Crystal & Symmetry & Case & Theory & Remark & Theoretical band gap E$_g$ [eV] & observed \\
\hline
ScAlPAs & R3m & ε$_{biax}$ = +1% in the (11-20) plane, all other strains zero & LDA & - & 0.82 & - \\
CuAgZnGeS$_4$ & I-4 & - & rSCAN & - & 0.70 & - \\
MgCdSi2P4 & I-4 & - & HSE06 & - & 2.13 & - \\
AgSn$_2$Bi$_3$ & Cc & - & LDA & - & 0.00 & - \\
Re$_2$MoS$_5$Te & P3m1 & - & rVV10 & - & 0.00 & - \\
ordered Al$_2$Se$_{2.5}$S$_{0.5}$ & P1 & - & HSE06 & - & 2.93 & - \\
YHgNS & R-3m & - & rVV10 & - & 0.00 & - \\
Cd2SnO4 & Pbam & - & r²SCAN & - & 1.13 & - \\
delafossite CuGaO$_2$ & - & - & r²SCAN & - & 1.30 & band gap = 2.55 eV (powder, optical absorption) \\
ordered Ba$_{0.5}$Sr$_{0.5}$NbO$_3$ & Fm-3m & - & HSE06 & - & 0.00 & - \\
LuSc2F9 & R-3 & - & HSE06 & - & 8.37 & - \\
Ti$_3$Al$_5$ & P4/mmm & - & HSE06 & - & 0.00 & - \\
Ge2TeSe6 & C2/m & - & r2SCAN+rVV10 & - & 0.00 & - \\
Mg2TeSe & Pmc21 & - & HSE06 & - & 3.09 & - \\
AgPt$_2$Zn & I-4m2 & - & HSE03 & - & 0.00 & - \\
Pt2AsTe & P-6m2 & - & HSE06 & - & 0.00 & - \\
Rb$_2$PdS$_2$ & Immm & uniaxially strained by -0.5% along [100] & HSE06 & - & 2.26 & - \\
ZnTeO$_4$ & P2/c & at a pressure of 4 GPa & RS-DDH & - & 3.55 & - \\
AgAu5Cd2 & I4/mmm & on the lattice of AgAu5In2 & SOGGA & - & 0.00 & - \\
MgZnO2 & Pmmn & -0.75% biaxial strain in the (100) plane & HSE06 & - & 4.25 & Mg0.5Zn0.5O (alloy): band gap = 4.5 eV (film) \\
Ni$_3$In & P6$_3$/mmc & -2.4% [1-100] uniaxial strain, lateral dimensions fixed & r²SCAN & - & 0.00 & unstrained Ni3In (P63/mmc): band gap = 0 eV (a metal, no gap) \\
Sr$_2$GeO$_4$ & Ama2 & -2% equibiaxial strain in (010) & HSE06 & - & 4.92 & - \\
Au$_7$Ga & Fm-3m & - & r²SCAN & - & 0.00 & - \\
P & P2/m & uniaxially strained by +0.5% along [010] & HSE06+D3(BJ) & - & 0.00 & unstrained P (black phosphorus, Cmce): band gap = 0.3 eV (direct) \\
PdNiBr6 & R-3 & - & HSE06 & not the ground state & 0.99 & - \\
Pt$_9$Al$_2$Sn & P-3m1 & - & HISS & - & 0.00 & - \\
PbB$_2$SnO$_6$ & R-3 & - & AK13 & - & 4.34 & - \\
FeB$_2$ & Pnma & - & PBEsol & - & 0.44 & - \\
Sc$_2$AlN$_3$ & C2/c & - & DD-r2SCANH & - & 1.76 & - \\
In$_2$GaTeSe$_2$ & P3m1 & uniaxially strained by -1.6% along [11-20] & HSE06+D3(BJ) & - & 0.75 & - \\
LaAlSeS & Pm & - & HSE06 & - & 0.72 & - \\
anatase HfO$_2$ & I4$_1$/amd & - & PBE0 & - & 6.85 & HfO2 (monoclinic, P21/c): band gap = 6.0 eV (approximate) \\